According to r2SCAN, BaSbAsO6 (P312) (remark: without LO-TO splitting) has a highest zone-center phonon frequency of 701 cm⁻¹. At the MACE-MPA-0 (machine-learned potential) level, Ca1 Cu2 Se4 Si1 (I4̄2m) (remark: without LO-TO splitting) shows a highest zone-center phonon frequency of 382 cm⁻¹. According to r2SCAN, YAlN2 (P3m1) (-1.5% biaxial strain in the (10-10) plane) (remark: without LO-TO splitting) has a highest zone-center phonon frequency of 740 cm⁻¹. At the rVV10 level, Se2 Ta1 (R3̄m) (-1.5% [112̄0] uniaxial strain) (remark: without LO-TO splitting) shows a highest zone-center phonon frequency of 254 cm⁻¹. According to EAM (force field), L12 Ni₃Al ((001) biaxial strain, ε = +0.8%) (remark: without LO-TO splitting) has a highest zone-center phonon frequency of 375 cm⁻¹. At the PBEsol level, Ga1 Ru3 Ti2 (P4/mmm) (remark: without LO-TO splitting) shows a highest zone-center phonon frequency of 348 cm⁻¹. According to PBEsol, As1 Bi2 Ga4 Sb1 (I4̄) (remark: without LO-TO splitting) has a highest zone-center phonon frequency of 233 cm⁻¹. According to HSE06, BeHg2Zn2Se5 (I-4m2) (-2.4% uniaxial strain along [100]) (remark: without LO-TO splitting) has a highest zone-center phonon frequency of 489 cm⁻¹. At the r2SCAN level, Cu5 In1 (C2/m) ((001) biaxial strain, ε = -1.5%) (remark: without LO-TO splitting) shows a highest zone-center phonon frequency of 235 cm⁻¹. When unstrained GeTe (rhombohedral ferroelectric, R3m) is measured, the highest zone-centre phonon is 127 cm⁻¹ (Raman scattering). According to r2SCAN, rhombohedral GeTe (+1.5% shear deformation between [0001] and [11̄00]) (remark: without LO-TO splitting) has a highest zone-center phonon frequency of 158 cm⁻¹. At the r2SCAN level, Ca2 S1 Se2 Sn1 (Imm2) ((001) biaxial strain, ε = +1.5%) (remark: without LO-TO splitting) shows a highest zone-center phonon frequency of 210 cm⁻¹. At the HSE06 level, Bi2 Nb1 Ta1 (Pmm2) (remark: without LO-TO splitting) shows a highest zone-center phonon frequency of 217 cm⁻¹. According to PBEsol, F6 Rb1 Tc1 (Fm3̄m) ((110) biaxial strain, ε = +1%) (remark: without LO-TO splitting) has a highest zone-center phonon frequency of 658 cm⁻¹. According to PET-OMat-S (machine-learned potential), Cs3 Rb1 Te2 (P4̄m2) ((001) biaxial strain, ε = +1.5%) (remark: without LO-TO splitting) has a highest zone-center phonon frequency of 71 cm⁻¹. According to PBEsol, Hf2 Pd1 Pt1 (Cmmm) (remark: doubtful: it relaxed to a cell whose proportions differ from the given one's by over 8%; without LO-TO splitting) has a highest zone-center phonon frequency of 152 cm⁻¹. At the PBEsol level, Fe5 S4 (I4/m) (remark: without LO-TO splitting) shows a highest zone-center phonon frequency of 462 cm⁻¹. At the PET-MAD-S 1.6 (machine-learned potential) level, Bi2 Cd1 Sr2 (Cmc2₁) (remark: without LO-TO splitting) shows a highest zone-center phonon frequency of 150 cm⁻¹. According to CHGNet 0.3.0 (machine-learned potential), Ru2 Si1 (Fm3̄m) (under an applied pressure of 12 GPa) (remark: without LO-TO splitting) has a highest zone-center phonon frequency of 326 cm⁻¹. At the MACE-MPA-0+D3(BJ) (machine-learned potential) level, O6 Ru1 Sr1 Te1 (P312) (-0.8% [0001] uniaxial strain) (remark: without LO-TO splitting) shows a highest zone-center phonon frequency of 603 cm⁻¹. Experiment gives unstrained LuVO4 (I41/amd) a highest zone-centre phonon of 900 cm⁻¹ (single crystal, polarized micro-Raman spectroscopy). At the PBEsol level, zircon-type LuVO4 (I41/amd) (+2.4% uniaxial strain along [001], other dimensions held) (remark: without LO-TO splitting) shows a highest zone-center phonon frequency of 888 cm⁻¹. According to SevenNet-l3i5 (machine-learned potential), Ni1 V1 (P2₁/m) (+0.8% [010] uniaxial strain) (remark: without LO-TO splitting) has a highest zone-center phonon frequency of 274 cm⁻¹. According to rVV10, Se3 Sn1 Te1 Zr1 (P3m1) (remark: without LO-TO splitting) has a highest zone-center phonon frequency of 227 cm⁻¹. As measured, unstrained Se (trigonal selenium, P3121) has a highest zone-centre phonon of 237 cm⁻¹ (single crystal, A1, Raman). According to vdW-DF2, trigonal Se (P3121) (-2.25% biaxial strain in the (10-10) plane) (remark: without LO-TO splitting) has a highest zone-center phonon frequency of 200 cm⁻¹. According to r2SCAN, F6 Ga1 In1 (R3̄) (remark: without LO-TO splitting) has a highest zone-center phonon frequency of 628 cm⁻¹. At the PBEsol level, KRbHgTe (F-43m) (remark: without LO-TO splitting) shows a highest zone-center phonon frequency of 102 cm⁻¹. Experiment gives S (Fddd) at ambient pressure a highest zone-centre phonon of 476.8 cm⁻¹ (vibrational spectroscopy below 20 K). According to rVV10, S (Cmme) (under an applied pressure of 2 GPa) (remark: without LO-TO splitting) has a highest zone-center phonon frequency of 707 cm⁻¹. According to SevenNet-0 (machine-learned potential), K5H4F (R-3m) (remark: without LO-TO splitting) has a highest zone-center phonon frequency of 683 cm⁻¹. At the SevenNet-l3i5 (machine-learned potential) level, Ge4 Se4 Sn1 Te1 (R3m) ((0001) biaxial strain, ε = -0.75%) (remark: without LO-TO splitting) shows a highest zone-center phonon frequency of 201 cm⁻¹. At the PBEsol level, Mg1 Pb5 S1 Se5 (P2/m) ((001) biaxial strain, ε = +1.5%) (remark: without LO-TO splitting) shows a highest zone-center phonon frequency of 201 cm⁻¹. At the rVV10 level, Sn3 Te4 (R3̄m) (remark: without LO-TO splitting) shows a highest zone-center phonon frequency of 146 cm⁻¹. At the HISS level, Bi1 Cd2 O6 Sb1 (R3̄) (remark: without LO-TO splitting) shows a highest zone-center phonon frequency of 731 cm⁻¹. At the PET-MAD-S 1.6 (machine-learned potential) level, O1 S1 Sr1 Zn1 (P6₃mc) (remark: without LO-TO splitting) shows a highest zone-center phonon frequency of 597 cm⁻¹.